orthorhombic InAgS$_2$ (Pna2$_1$) was studied in RS-DDH, where its theoretical band gap equals 1.46 eV. When it is measured, the band gap is 1.94 eV (powder, diffuse reflectance).

Within MS0, monoclinic Ag$_2$AsPO$_6$ (C2/m) is found to have a theoretical band gap of 1.58 eV.

Within HSE06, Pd3Ni13 (P-6m2) (at 2.5 GPa) is found to have a theoretical band gap of 0.00 eV.

Within PBEsol, tetragonal RbCsH$_2$ (P4/mmm) (biaxially strained by +2.4% in the (110) plane) is found to have a theoretical band gap of 2.22 eV.

Within revPBE0, tetragonal In$_5$P$_2$As$_3$ (I-4m2) (+1.6% (110) biaxial strain, out-of-plane dimension fixed) (remark: doubtful: the k-mesh, or the interpolation on it, may be too coarse) is found to have a theoretical band gap of 1.05 eV. As measured, In5P2As3 (alloy, F-43m) has a band gap of 0.79 eV (film, 77 K, photoluminescence).

Within HSE06@PBE, an isolated sheet of Ga$_2$SeS is found to have a theoretical band gap of 3.07 eV.

hexagonal WS$_2$ (P-6m2) (+1.5% (0001) biaxial strain, out-of-plane dimension fixed) was studied in GFN1-xTB (tight binding) (remark: doubtful: it relaxed to a cell whose proportions differ from the given one's by over 8%), where its theoretical band gap equals 1.53 eV. As measured, WS2 (P-6m2) has an optical gap of 2.01 eV (film, 1 layer, A exciton absorption peak).

NbPt3 (Pm-3m) (-1.5% uniaxial strain along [001]) was studied in PBEsol, where its theoretical band gap equals 0.00 eV.